Benchmark for EuFe2As2 (I4/mmm)

Lattice constant a. Calculations give 3.931 Å with PBEsol and 3.978 Å with PBE. Experiment gives 3.906 Å (ThCr2Si2-type, powder, 300 K, XRD) and 3.916 Å (single crystal, 295 K, single-crystal X-ray diffraction).

Highest zone-center phonon (calculated without LO-TO splitting). Calculations give 275 cm⁻¹ with r2SCAN. Measurements give 263.4 cm⁻¹ (infrared reflectivity).

Bulk modulus. Calculations give 61.9 GPa with r2SCAN. In the lab it is 39.3 GPa (tetragonal, powder, 300 K, high-pressure XRD).

Plasma energy. Calculations give 1.33 eV with r2SCAN. In the lab it is 1.74 eV (single crystal, in the basal plane, 295 K, Drude-Lorentz fit of ab-plane optical conductivity).

Volume. Calculations give 16.61 Å³/atom with MACE-MPA-0 (machine-learned potential), 17.12 Å³/atom with PET-OMat-S (machine-learned potential), 16.97 Å³/atom with PBE, 19.09 Å³/atom with r2SCAN and 16.01 Å³/atom with PBEsol. In the lab it is 18.50 Å³/atom (diffraction).

Lattice constant c. Calculations give 10.73 Å with PBE and 10.36 Å with PBEsol. Experiment gives 12.114 Å (ThCr2Si2-type tetragonal, single crystal, powder x-ray diffraction), 12.136 Å (295 K, powder X-ray diffraction) and 12.105 Å (single crystal, 295 K, single-crystal X-ray diffraction).